First-principles data

TaNi2 [I4/mmm, #139] by r2SCAN => volume 12.9 Å³/atom; vs experiment: volume = 13.23 Å³/atom (diffraction)